Simulation summary

Y4RhAg (space group No. 216) by DFT (r2SCAN) -> energy of formation -0.45 eV per atom
K3TcN3 (space group No. 14) by DFT (r2SCAN) -> net moment 0.00 μB per atom
ordered CaSe0.2S0.8 (space group No. 139) by DFT (r2SCAN) -> density 2.85 g/cm³, energy above competing phases 8 meV/atom, cohesive energy 4.90 eV/atom
Ca2PtIrO6 (space group No. 12), neutral point defect V_O, in the oxygen-rich limit by DFT (r2SCAN) -> defect formation energy 2.78 eV
KAgZrS3 (space group No. 63), elements: metals by DFT (r2SCAN) -> energy of the cheapest swap of two unlike atoms 0.48 eV
ScHf4N6 (space group No. 63), (001) surface plane, sites: 1 by RPA, on RPBE's structures -> adsorption energy of CO in the RPA -0.77 eV
ZnBe3Te4 (space group No. 215), (210) surface plane by r²SCAN+rVV10 -> surface energy 0.69 J/m²
Th2MgGa2 (space group No. 127) by DFT (r2SCAN) -> energy of formation -0.53 eV per atom
Hf4Zn2O (space group No. 12), (31-1) surface plane by DFT (r2SCAN) -> surface energy 1.79 J/m²
RhNb9Se20 (space group P-1) by r²SCAN+rVV10 -> net moment 0.00 μB per atom
Th5Pd2 (space group No. 15) by DFT (r2SCAN) -> volume 28.7 Å³ per atom
Hf3AlO (space group No. 63) by r²SCAN+rVV10 -> density 11.76 g/cm³, energy above competing phases 45 meV/atom, cohesive energy 6.67 eV/atom, states at Fermi level 0.47 per eV per atom
Ga2BiP (space group I-42d), interstitial B by r²SCAN+rVV10 -> volume that one added B atom takes up 23.2 Å³, change of the cell's net moment with one B atom added 0.96 μB
Ca2Zn2P3 (space group No. 12) by DFT (r2SCAN) -> density 3.64 g/cm³, energy above competing phases 14 meV/atom, cohesive energy 3.43 eV/atom
Ir2MnGa (space group Fm-3m) by DFT (r2SCAN) -> root-mean-square Fermi velocity 5.00 10⁵ m/s, plasma frequency along a 4.51 eV, plasma frequency along b 4.51 eV, plasma frequency along c 4.51 eV
Tl2GeSe3 (space group P-1) by hybrid DFT (HSE06) -> calculated least direct gap 1.98 eV [observed: band gap = 1.7 eV (triclinic)]
Ti2CN (space group P4/mmm) by DFT (PBEsol) -> net moment 0.00 μB per atom
Ca7Mg24InO32 (space group No. 69) by r²SCAN0 -> calculated band gap 1.58 eV
Co7Ni3 (space group No. 38) by DFT (r2SCAN) -> spin polarisation of the current, negative for the minority spin 62 %, lowest plasma frequency of any direction 6.47 eV, highest plasma frequency of any direction 6.69 eV, resistivity times mean free path 7.7 10⁻¹⁶ Ω m², resistivity times mean free path, along the best axis 7.1 10⁻¹⁶ Ω m², resistivity times mean free path, along the worst axis 9.1 10⁻¹⁶ Ω m²
monoclinic praseodymium orthoniobate by DFT (r2SCAN) -> energy of formation -3.40 eV per atom
Y3Ni5Al19 (space group No. 63) by DFT (r2SCAN) -> energy of the cheapest swap of two unlike atoms 1.60 eV
Cu3ScSe3 (space group No. 148) by r²SCAN+rVV10 -> bulk modulus 75 GPa
HgSn3SbP (space group No. 11) by r²SCAN+rVV10 -> shear modulus 15 GPa, Young's modulus 39 GPa
Zn2TaN3 (space group No. 36) by r²SCAN+rVV10 -> volume 12.4 Å³ per atom
Ca2Si5N8 (space group No. 9) by hybrid DFT (HSE06) -> volume 12.0 Å³ per atom
La3HgO2 (space group No. 71), neutral point defect V_O, in the oxygen-rich limit by DFT (r2SCAN) -> defect formation energy 6.49 eV
orthorhombic lanthanum dititanate (space group No. 36) by r²SCAN+rVV10 -> density 5.85 g/cm³, energy above competing phases 6 meV/atom, cohesive energy 7.17 eV/atom [observed: La2Ti2O7 (monoclinic layered perovskite, P21): density = 5.78 g/cm³ (theoretical density from unit cell)]
β-tin(II) tetraborate, (210) surface plane by DFT (r2SCAN) -> surface energy 0.75 J/m²
SrBi2O6 (space group No. 162) by r²SCAN for the defects, against the other code's G0W0 band edges -> p-type doping limit above G0W0's valence-band top 2.11 eV, n-type doping limit below G0W0's conduction-band bottom -0.96 eV
Cs2Pd3S4 (space group No. 69) by DFT (r2SCAN) -> volume 27.0 Å³ per atom [observed: Cs2Pd3S4 (C2/m): volume = 25.94 Å³/atom (diffraction)]
ordered Mg0.25Zn0.75Se (space group No. 121), point defect Na_Mg by the study of a defect (r²SCAN, against HSE06's band edges, with one trapped carrier's self-interaction removed) -> defect's formation energy in mid-gap, under the growth that favours it 0.45 eV
Ga2Si3O9 (space group No. 193) by DD-r²SCANH with spin-orbit coupling -> calculated band gap 5.72 eV